Heusler Ru2VSi | r²SCANh | cell volume per atom 13 Å³/atom
spinel CoCr2O4 (Fd-3m) | vdW-DF2 | cell volume per atom 11 Å³/atom [experiment: volume 10.34 Å³/atom (diffraction)]
Ag2WO4 (Pnn2) | MS2 | cell volume per atom 13 Å³/atom
KPb2Cl5 (P21/c) | BLYP | cell volume per atom 35 Å³/atom [experiment: volume 27.44 Å³/atom (diffraction)]
alpha-P4S3 (Pnma) | HSEsol | cell volume per atom 26 Å³/atom [experiment: volume 24.29 Å³/atom (diffraction)]
CsBi3Se5 (Pnma) | r²SCAN-L | cell volume per atom 33 Å³/atom [experiment: volume 32.86 Å³/atom (293 K, diffraction)]
Au2HfAl (Fm-3m) | r2SCAN | cell volume per atom 18 Å³/atom
D03 Fe3Ga | r²SCANh | cell volume per atom 13 Å³/atom [experiment: Fe3Ga (Pm-3m): volume 12.45 Å³/atom (diffraction)]
Cr2GeC MAX phase | BEEF-vdW | cell volume per atom 11 Å³/atom
orthorhombic CoP | revPBE+D3 | cell volume per atom 11 Å³/atom [experiment: volume 11.66 Å³/atom (diffraction)]
M-type hexaferrite SrFe12O19 | r²SCAN+D3 (remark: D3 may have made this false) | cell volume per atom 11 Å³/atom [experiment: volume 10.81 Å³/atom (293 K, diffraction)]
o-SiP | PET-MAD (a learned potential that was trained on r²SCAN), at its own relaxed structure and not DFT's | cell volume per atom 21 Å³/atom [experiment: volume 20.64 Å³/atom (293 K, diffraction)]
AlO(OH) (Pmn21) | r²SCANh | cell volume per atom 7 Å³/atom [experiment: volume 7.05 Å³/atom (diffraction)]
LaRu4P12 (Im-3) | r²SCAN, at 300 K with vibrations | cell volume per atom 16 Å³/atom
green phase BaYb2CuO5 | BLYP | cell volume per atom 14 Å³/atom [experiment: volume 13.28 Å³/atom (diffraction)]
RbBiGeS4 (P2_1/c) | PBEsol | cell volume per atom 27 Å³/atom [experiment: volume 27.41 Å³/atom (153 K, diffraction)]